Relaxed structures from a DFT study of Sc on Nb's site in Nb2O5 (C2/c)

They can include metastable forms and reference structures, such as a clean host or a free molecule. Learned potentials proposed many of the starting structures, and made any amorphous part.

A periodic cell (Nb19O50Sc), relaxed in r2SCAN with forces of up to 0.20 eV/Å left:
70
Lattice="6.3972 -7.3394 0.0298 -7.8231 -2.4465 5.3619 -4.9713 -7.3394 -5.4214" pbc="T T T"
Nb -0.659 -13.62 -4.054
Nb -3.521 -11.048 -4.098
O -5.383 -7.002 -4.015
Sc -3.542 -6.181 -3.943
O -1.768 -10.127 -3.38
O -1.748 -15.011 -3.329
O -4.27 -9.532 -2.91
O 2.099 -11.911 -2.828
O -0.669 -12.432 -2.615
O -7.095 -10.036 -2.54
O -0.703 -7.596 -2.504
O -3.261 -11.924 -2.069
O 3.174 -9.395 -1.981
O -3.238 -6.995 -1.968
O -6.049 -12.574 -1.502
Nb -4.287 -13.372 -1.364
Nb -1.38 -10.99 -1.402
Nb -7.829 -8.531 -1.355
Nb -4.263 -8.534 -1.381
Nb 2.149 -10.956 -1.328
O 0.353 -10.206 -1.292
O -6.067 -7.786 -1.343
Nb -1.433 -6.056 -1.344
Nb 2.147 -6.056 -1.325
O 0.374 -5.336 -1.318
O -8.835 -11.986 -0.709
O -2.467 -9.46 -0.729
O 4.009 -6.919 -0.662
O -2.45 -4.514 -0.671
O -2.677 -14.458 -0.622
O -5.662 -14.801 -0.192
O -4.982 -10.064 -0.192
O -4.978 -5.153 -0.183
O 1.38 -2.716 -0.196
O 1.487 -7.555 -0.107
O -7.048 -14.445 -0.019
O -1.467 -12.041 0.093
O -7.768 -9.533 0.152
O -1.409 -7.074 0.167
O -1.418 -2.146 0.165
O -10.276 -10.179 0.548
O 2.628 -5.13 0.623
O -3.998 -12.623 0.674
O -3.954 -7.704 0.671
O -3.928 -2.783 0.721
O -6.788 -11.77 1.31
Nb -5.025 -11.059 1.338
Nb -8.6 -11.009 1.322
O -0.361 -9.366 1.305
Nb -2.164 -8.638 1.289
O -6.785 -6.896 1.288
Nb -8.588 -6.171 1.327
Nb -5.015 -6.172 1.322
O -0.335 -4.437 1.311
Nb -2.102 -3.659 1.328
Nb 1.389 -8.621 1.389
O -3.176 -10.16 1.994
O -9.541 -7.682 2.021
O -3.107 -5.256 1.987
O -5.69 -9.515 2.517
O -5.639 -4.659 2.525
O 0.665 -7.124 2.584
O -2.118 -7.63 2.8
O -8.517 -5.146 2.837
O -4.61 -6.993 3.352
O -4.641 -2.114 3.35
Nb -2.824 -6.013 3.874
Nb -2.848 -10.948 4.006
O -1.059 -10.222 4
Nb -5.693 -3.613 4.056

A periodic cell (Nb47O120Sc), relaxed in r2SCAN with forces of up to 0.14 eV/Å left:
168
Lattice="-12.7944 0 -0.0595 -3.5454 7.3394 -10.813 -3.5454 -7.3394 -10.813" pbc="T T T"
O -17.38 -0.395 -21.072
O -7.511 0.34 -20.227
O -10.243 -0.36 -19.59
O -12.785 0.275 -19.139
O -15.648 -0.282 -18.782
O -11.768 -2.086 -18.283
O -18.162 0.36 -18.24
Nb -16.349 1.304 -17.65
Nb -9.951 -1.192 -17.579
Nb -6.382 -1.181 -17.586
Nb -12.767 1.28 -17.614
O -14.558 1.998 -17.617
O -8.178 -0.462 -17.55
O -17.373 -2.083 -16.973
O -17.366 2.822 -16.956
O -10.986 0.348 -16.944
O -13.512 -0.277 -16.47
O -7.093 -2.725 -16.403
O -7.099 2.181 -16.397
O -16.325 0.305 -16.091
O -9.939 2.69 -16.092
O -9.952 -2.181 -16.045
O -12.471 -2.809 -15.579
O -12.465 2.077 -15.573
O -6.069 -0.365 -15.526
O -15.272 -1.991 -14.969
Nb -17.024 -1.191 -14.972
O -8.885 -4.453 -14.896
Nb -10.679 -3.72 -14.902
Nb -7.109 -3.736 -14.891
Nb -13.489 -1.256 -14.942
O -8.878 0.453 -14.883
Nb -10.666 1.188 -14.909
Nb -7.096 1.182 -14.879
O -15.275 2.892 -14.919
Nb -17.057 3.632 -14.91
Nb -13.498 3.633 -14.908
O -11.667 4.507 -14.256
O -5.239 -2.812 -14.214
O -11.694 -0.374 -14.247
O -5.282 2.085 -14.204
O -14.215 0.267 -13.761
O -14.235 -4.649 -13.713
O -7.772 -2.183 -13.706
O -7.801 2.723 -13.709
O -14.183 5.142 -13.745
O -17.035 -5.165 -13.462
O -10.675 -2.737 -13.367
O -17.041 -0.262 -13.406
O -10.644 2.156 -13.369
O -17.04 4.612 -13.369
O -13.22 -2.111 -12.889
O -13.166 2.78 -12.874
O -6.743 -4.532 -12.846
O -6.77 0.348 -12.827
O -6.781 5.269 -12.815
Nb -4.951 -3.541 -12.341
O -16.001 -2.784 -12.339
Nb -11.382 -6.106 -12.211
Nb -7.808 -6.056 -12.168
O -9.604 -5.336 -12.198
Nb -14.231 -3.6 -12.219
Nb -11.374 -1.18 -12.222
Nb -7.811 -1.182 -12.178
O -9.591 -0.455 -12.2
Nb -14.199 1.251 -12.222
Nb -4.976 1.273 -12.168
O -15.982 1.986 -12.22
Nb -11.37 3.697 -12.198
Nb -7.802 3.717 -12.179
O -9.584 4.434 -12.193
Nb -14.203 6.156 -12.196
Nb -4.971 6.159 -12.164
O -12.397 0.345 -11.559
O -12.383 5.224 -11.579
O -12.604 -4.662 -11.49
O -5.995 -2.159 -11.483
O -6.001 2.807 -11.511
O -14.907 -0.292 -11.052
O -14.93 4.588 -11.064
O -15.608 -5.007 -11.045
O -8.547 -2.699 -11.024
O -8.522 2.165 -11.021
O -8.468 7.125 -10.972
O -4.211 -4.668 -10.815
O -11.323 -7.057 -10.675
O -11.408 -2.226 -10.73
O -11.36 2.704 -10.666
O -4.964 0.261 -10.646
O -4.989 5.171 -10.632
O -7.332 -5.127 -10.219
O -13.922 -2.847 -10.176
O -7.481 -0.366 -10.153
O -13.889 2.071 -10.175
O -7.507 4.534 -10.132
O -10.326 5.363 -9.567
Nb -5.641 -6.276 -9.479
O -10.288 -4.441 -9.532
Nb -12.099 -3.739 -9.501
Nb -8.503 -3.715 -9.506
O -3.9 -1.994 -9.455
Nb -14.909 -1.274 -9.511
Nb -5.678 -1.25 -9.456
O -10.298 0.436 -9.505
Nb -12.084 1.176 -9.503
Nb -8.518 1.172 -9.492
O -3.921 2.896 -9.47
Nb -14.925 3.609 -9.529
Nb -5.705 3.632 -9.465
Nb -12.175 6.101 -9.52
Nb -8.578 6.053 -9.474
Sc -14.923 -6.182 -9.405
O -13.103 -0.374 -8.861
O -13.115 4.514 -8.861
O -13.08 -5.247 -8.808
O -6.716 -2.776 -8.814
O -6.718 2.081 -8.82
O -2.882 -4.568 -8.265
O -9.227 -2.175 -8.347
O -2.844 0.278 -8.31
O -9.243 2.71 -8.333
O -2.834 5.16 -8.301
O -5.653 -5.103 -8.022
O -12.069 -2.723 -7.989
O -12.078 2.153 -7.969
O -5.663 -0.271 -7.924
O -5.691 4.603 -7.921
O -8.213 -4.535 -7.481
O -14.586 -2.072 -7.48
O -8.196 0.35 -7.455
O -14.605 2.799 -7.483
Nb -6.361 -3.657 -6.82
Nb -2.832 -3.615 -6.762
Nb -12.786 -1.191 -6.812
Nb -9.208 -1.209 -6.802
O -10.997 -0.477 -6.81
Nb -6.41 1.263 -6.771
Nb -2.84 1.259 -6.773
O -4.622 1.99 -6.771
Nb -12.809 3.712 -6.818
Nb -9.244 3.7 -6.801
O -11.018 4.436 -6.832
O -4.623 -2.862 -6.726
O -13.82 0.353 -6.175
O -7.426 -2.108 -6.121
O -7.435 2.804 -6.128
O -9.954 -2.739 -5.642
O -3.545 -0.278 -5.599
O -9.958 2.175 -5.627
O -12.785 -2.175 -5.274
O -12.783 2.71 -5.299
O -6.398 0.272 -5.243
O -8.92 -0.365 -4.759
O -2.512 -2.794 -4.673
O -2.522 2.082 -4.734
Nb -7.12 -1.29 -4.096
Nb -3.542 -1.26 -4.058
O -11.723 0.421 -4.128
Nb -13.506 1.151 -4.147
Nb -9.949 1.165 -4.1
O -5.331 -1.985 -4.044
O -1.741 -0.37 -3.386
O -8.16 2.09 -3.428
O -4.253 0.285 -2.88
O -7.14 -0.284 -2.552
O -9.643 0.348 -2.077
O -12.437 -0.459 -1.417
O -2.404 0.414 -0.687

A periodic cell (Nb19O50Sc), relaxed in HSE06 with forces of up to 0.29 eV/Å left:
70
Lattice="6.3972 -7.3394 0.0298 -7.8231 -2.4465 5.3619 -4.9713 -7.3394 -5.4214" pbc="T T T"
Nb -3.504 -11.037 -4.077
Nb -0.696 -13.614 -4.049
O -5.437 -6.939 -3.995
Sc -3.556 -6.188 -3.929
O -1.755 -10.111 -3.383
O -1.749 -15.002 -3.316
O -4.232 -9.535 -2.842
O 2.115 -11.932 -2.741
O -0.723 -12.434 -2.648
O -7.126 -10.022 -2.612
O -0.754 -7.577 -2.59
O -3.281 -11.942 -2.075
O 3.172 -9.427 -1.987
O -3.251 -7.026 -1.977
O -6.038 -12.629 -1.524
Nb -4.267 -13.374 -1.363
Nb -1.387 -11.002 -1.412
Nb -7.842 -8.538 -1.378
Nb -4.244 -8.548 -1.356
Nb -1.442 -6.063 -1.364
Nb 2.164 -10.964 -1.298
O 0.353 -10.305 -1.29
O -6.068 -7.896 -1.341
Nb 2.166 -6.06 -1.304
O 0.374 -5.439 -1.325
O -8.795 -12.018 -0.72
O -2.457 -9.482 -0.72
O -2.44 -4.542 -0.67
O -2.651 -14.451 -0.63
O 4.005 -6.955 -0.642
O -5.659 -14.783 -0.168
O -7.052 -14.462 -0.078
O -4.946 -10.051 -0.118
O 1.511 -7.55 -0.05
O -4.937 -5.141 -0.097
O 1.436 -2.709 -0.132
O -1.496 -12.038 0.038
O -7.816 -9.55 0.075
O -1.445 -7.083 0.089
O -1.45 -2.161 0.096
O -10.267 -10.194 0.528
O 2.579 -5.132 0.631
O -4.005 -12.599 0.663
O -3.958 -7.678 0.672
O -3.933 -2.751 0.715
O -6.772 -11.667 1.321
Nb -8.611 -11.011 1.296
O -0.357 -9.261 1.307
Nb -2.178 -8.627 1.275
O -6.783 -6.799 1.296
Nb -8.606 -6.157 1.305
Nb -5.008 -6.17 1.349
O -0.336 -4.319 1.308
Nb -2.115 -3.649 1.312
Nb -5.006 -11.051 1.358
Nb 1.402 -8.606 1.398
O -3.162 -10.122 2.009
O -9.538 -7.644 2.014
O -3.09 -5.229 2.005
O -5.646 -9.527 2.592
O 0.704 -7.118 2.632
O -5.607 -4.682 2.59
O -2.127 -7.601 2.721
O -8.564 -5.124 2.762
O -4.659 -2.137 3.35
O -4.594 -7.023 3.366
Nb -2.804 -6 3.845
Nb -2.867 -10.954 3.995
O -1.058 -10.329 4.012
Nb -5.684 -3.625 4.061

A periodic cell (Nb19O50Sc), relaxed in DD-RSH-CAM with forces of up to 0.26 eV/Å left:
70
Lattice="6.3972 -7.3394 0.0298 -7.8231 -2.4465 5.3619 -4.9713 -7.3394 -5.4214" pbc="T T T"
Nb -3.498 -11.028 -4.067
Nb -0.711 -13.615 -4.046
O -5.456 -6.914 -3.984
Sc -3.566 -6.184 -3.919
O -1.752 -10.103 -3.382
O -1.751 -15 -3.307
O -4.217 -9.539 -2.823
O -0.746 -12.43 -2.66
O 2.124 -11.942 -2.715
O -7.14 -10.016 -2.631
O -0.777 -7.567 -2.619
O -3.287 -11.949 -2.081
O 3.171 -9.438 -1.993
O -3.257 -7.036 -1.985
O -6.029 -12.648 -1.537
Nb -4.261 -13.375 -1.364
Nb -1.388 -11.009 -1.419
Nb -7.846 -8.547 -1.388
Nb -1.445 -6.071 -1.375
Nb 2.17 -10.972 -1.286
O 0.354 -10.343 -1.288
Nb -4.241 -8.557 -1.348
O -6.068 -7.937 -1.341
Nb 2.169 -6.066 -1.293
O 0.372 -5.479 -1.329
O -8.779 -12.031 -0.718
O -2.454 -9.489 -0.714
O -2.437 -4.552 -0.666
O -2.642 -14.449 -0.629
O 4.004 -6.965 -0.632
O -5.66 -14.778 -0.163
O -7.041 -14.465 -0.097
O -4.929 -10.042 -0.095
O -4.919 -5.133 -0.07
O 1.46 -2.707 -0.115
O -1.512 -12.04 0.019
O 1.525 -7.545 -0.03
O -7.836 -9.558 0.053
O -1.462 -7.09 0.064
O -1.466 -2.167 0.075
O -10.265 -10.199 0.518
O 2.564 -5.132 0.63
O -4.007 -12.59 0.654
O -3.96 -7.669 0.669
O -3.935 -2.739 0.71
O -6.767 -11.627 1.325
Nb -8.614 -11.007 1.285
O -0.359 -9.224 1.305
Nb -2.182 -8.618 1.267
O -6.782 -6.763 1.298
Nb -8.611 -6.15 1.295
O -0.335 -4.275 1.307
Nb -2.117 -3.642 1.305
Nb -5.001 -11.044 1.366
Nb 1.403 -8.6 1.406
Nb -5.009 -6.164 1.36
O -3.159 -10.106 2.019
O -9.539 -7.628 2.012
O -3.082 -5.219 2.014
O -5.626 -9.533 2.616
O 0.72 -7.123 2.648
O -5.588 -4.693 2.611
O -2.133 -7.589 2.698
O -8.586 -5.114 2.737
O -4.664 -2.146 3.347
O -4.588 -7.034 3.369
Nb -2.794 -6 3.835
Nb -2.872 -10.961 3.988
O -1.058 -10.369 4.015
Nb -5.682 -3.634 4.068

A periodic cell (Nb19O50Sc), relaxed in DD-RSH-CAM with forces of up to 0.19 eV/Å left:
70
Lattice="6.3972 -7.3394 0.0298 -7.8231 -2.4465 5.3619 -4.9713 -7.3394 -5.4214" pbc="T T T"
Nb -0.718 -13.508 -4.072
Nb -3.518 -11.023 -4.061
O -5.455 -6.82 -4.051
Sc -3.608 -6.086 -3.801
O -1.716 -10.086 -3.414
O -1.759 -15.022 -3.348
O 2.095 -11.851 -2.768
O -4.21 -9.5 -2.826
O -0.775 -12.452 -2.607
O -7.17 -10.053 -2.612
O -0.746 -7.599 -2.619
O -3.242 -11.853 -2.066
O 3.185 -9.433 -1.981
O -3.246 -7.024 -1.968
Nb -4.208 -13.392 -1.418
O -6.023 -12.876 -1.355
Nb -1.415 -10.999 -1.382
Nb -7.847 -8.554 -1.418
Nb -1.432 -6.083 -1.373
Nb 2.153 -10.93 -1.282
O 0.354 -10.319 -1.3
Nb -4.225 -8.559 -1.333
O -6.07 -7.973 -1.325
Nb 2.163 -6.086 -1.333
O 0.365 -5.484 -1.345
O -2.518 -14.387 -0.701
O -8.811 -11.933 -0.749
O -2.452 -9.468 -0.695
O 3.945 -7.007 -0.656
O -2.433 -4.564 -0.684
O -4.858 -14.971 -0.273
O -4.921 -10.063 -0.122
O 1.489 -7.604 -0.115
O -4.914 -5.146 -0.132
O 1.491 -2.615 -0.073
O -7.865 -14.436 0.061
O -1.471 -11.994 0.069
O -7.983 -9.555 0.07
O -1.456 -7.086 0.091
O -1.464 -2.184 0.101
O -10.296 -10.173 0.575
O -3.932 -12.555 0.664
O -3.95 -7.676 0.668
O 2.397 -5.175 0.657
O -3.937 -2.757 0.692
O -6.689 -11.682 1.339
Nb -8.455 -11.089 1.314
Nb -2.137 -8.593 1.308
O -6.759 -6.757 1.289
Nb -8.577 -6.154 1.317
Nb -4.963 -6.166 1.314
O -0.35 -4.275 1.347
Nb -2.163 -3.707 1.328
Nb -4.887 -11.037 1.358
O -0.345 -9.193 1.357
Nb 1.452 -8.563 1.371
O -3.145 -10.108 2.001
O -9.515 -7.637 2.019
O -3.141 -5.22 1.991
O 0.766 -7.019 2.52
O -5.644 -4.667 2.522
O -5.634 -9.53 2.566
O -2.18 -7.599 2.77
O -8.569 -5.132 2.762
O -4.659 -7.017 3.342
O -4.692 -2.137 3.352
Nb -2.864 -10.976 4.035
O -1.057 -10.378 4.016
Nb -2.876 -6.112 4.012
Nb -5.673 -3.667 3.968
